{"formula": "FeCo4Ga5 intermetallic", "sg": "P4/mmm, no. 123", "xc": "r2SCAN", "energy of formation [eV/atom]": -0.15}
{"formula": "Heusler Ni2HfAl", "sg": "Fm-3m", "xc": "PBEsol", "energy of formation [eV/atom]": -0.64, "measured": "formation enthalpy = -232.8 kJ/mol (high-temperature direct synthesis calorimetry)"}
{"formula": "Ag3PSe4", "sg": "Pmn21", "xc": "HSE06", "energy of formation [eV/atom]": -0.20}
{"formula": "LaMgNi2 intermetallic", "sg": "Pmma, no. 51", "xc": "PBEsol", "energy of formation [eV/atom]": -0.25}
{"formula": "Rb2TeSe4", "sg": "C2/m, no. 12", "xc": "r2SCAN+rVV10", "energy of formation [eV/atom]": -0.75}
{"formula": "Ti3W(PO4)6", "sg": "R3, no. 146", "xc": "r2SCAN", "energy of formation [eV/atom]": -2.65}
{"formula": "Y6Bi17TcO36 (yttrium bismuth technetium oxide)", "sg": "P1, no. 1", "xc": "HSEsol", "energy of formation [eV/atom]": -1.75}
{"formula": "ZrTi2N3 (zirconium titanium nitride)", "sg": "Immm, no. 71", "xc": "r2SCAN", "energy of formation [eV/atom]": -1.89}